According to PBE, monoclinic TiSi<sub>2</sub>O<sub>6</sub> in C2 (remark: doubtful: it includes the strain energy of another functional's geometry) has an enthalpy of formation of -2.78 eV/atom.

According to WC, monoclinic NbWMo<sub>2</sub> in P2/m (+2% biaxial strain in (001), no Poisson relaxation) has a density of states N(E) averaged over approximately E<sub>F</sub> ± 0.2 eV of 0.485 states/eV per atom and a Fermi-surface average of v<sub>F</sub> of 6.867 10⁵ m/s.

According to PBEsol, rhombohedral CdHgSSe in R3m has a V/N of 26.8 A^3/atom.

According to PBE+D3(BJ), AsNbO4 in Pmn21 (+2.4% uniaxial strain along [001]) has a distance from oxygen to the furthest atom in its first coordination sphere of 2.054 Å and a strain averaged over the two transverse directions of -0.079 %.

According to HSE06, a sheet of chromium silicon tritelluride (+1% equibiaxial in-plane strain) has an ionization energy of 5.51 eV.

According to PBE, cubic La<sub>3</sub>InSi in Pm-3m has a V/N of 37.0 A^3/atom.

At the PBE0@PBE level, hexagonal tin(IV) oxide in P6<sub>2</sub>22 shows a calculated smallest valence-to-conduction band gap at the same k-point of 4.271 eV. When SnO2 (rutile, P42/mnm) is measured, the band gap is 3.8 eV (powder, UV-vis-NIR diffuse reflectance).

According to LDA, tetragonal MgGeO<sub>2</sub> in P4/nmm has a direction-averaged hole mass m<sub>h</sub> (harmonic mean) of 1.163 m_0.

According to optB86b-vdW, a sheet of HfSnSe<sub>4</sub> (uniaxial Δa/a<sub>0</sub> = +1%, with a the shortest lattice vector) has a density of states N(E) averaged over approximately E<sub>F</sub> ± 0.2 eV of 0.210 states/eV per atom.

At the PBEsol level, Zn2GeHfO6 in R3 (+1.6% biaxial strain in the (0001) plane) shows a strain energy of 6.020 meV/atom and a ⟨σ<sub>∥</sub>⟩ (tension positive) of 6.143 GPa.

According to optB88-vdW, HfZr2N3 in Immm (+2% biaxial strain in the (100) plane, other dimensions held) has a calculated VBM–CBM gap of 0.00 eV.

According to RPBE, a sheet of SnSSe (remark: doubtful) has an ionization energy of 6.50 eV.

According to PBEsol, rhombohedral NiHgAl<sub>4</sub> in R-3m (-3% (0001) biaxial strain) has a strain component in the direction normal to (0001) of 3.298 %.

At the PBE+D3(BJ) level, rhombohedral HfSSe in R3m (in the unit cell of MoSSe) shows a density of states N(E) averaged over approximately E<sub>F</sub> ± 0.2 eV of 0.598 states/eV per atom and a Fermi-surface average of v<sub>F</sub> of 3.145 10⁵ m/s.

At the PBE level, Na3Ag2Cl5 in C2/m shows a m<sub>e</sub>* of 0.38 m_0.

At the LDA level, cubic Hg<sub>2</sub>AuBi in F-43m (at 6 GPa) shows a density of states N(E) averaged over approximately E<sub>F</sub> ± 0.2 eV of 0.464 states/eV per atom and a Fermi-surface average of v<sub>F</sub> of 8.243 10⁵ m/s.

At the SCAN level, Ti2Co2GeSi in P-6 (remark: doubtful: it includes the strain energy of another functional's geometry) shows an enthalpy of formation of -0.71 eV/atom.

According to PBEsol, V4P2O in P-6m2 (at 10 GPa) has a density of states N(E) averaged over approximately E<sub>F</sub> ± 0.2 eV of 1.085 states/eV per atom.

At the PET-MAD-S 1.6 (machine-learned potential) level, rhombohedral BeGeAs<sub>2</sub> in R3m shows an elastic tensor component C<sub>44</sub> of 44.00 GPa.

According to revPBE, NiCu in Pm-3m has a magnetic moment of 0.11 μ_B/atom.

At the PBEsol level, Sr2ZrHfO6 in P4/mbm shows an enthalpy of formation of -3.40 eV/atom.

According to MACE-MPA-0 (machine-learned potential), orthorhombic SnHfSi<sub>2</sub>O<sub>8</sub> in Pmmm has a wavenumber of the lowest-lying optical phonon at the Brillouin zone centre (negative if imaginary) of -247.9 cm-1.

According to r²SCAN+rVV10, trigonal ordered In<sub>0.75</sub>Sc<sub>0.25</sub>N in P3m1 has a calculated smallest valence-to-conduction band gap at the same k-point of 0.870 eV.

According to MACE-MPA-0 (machine-learned potential), trigonal MoNb<sub>2</sub>N<sub>3</sub> in P-3m1 (remark: doubtful: it relaxed to a cell whose proportions differ from the given one's by over 8%) has an enthalpy of formation of -0.65 eV/atom.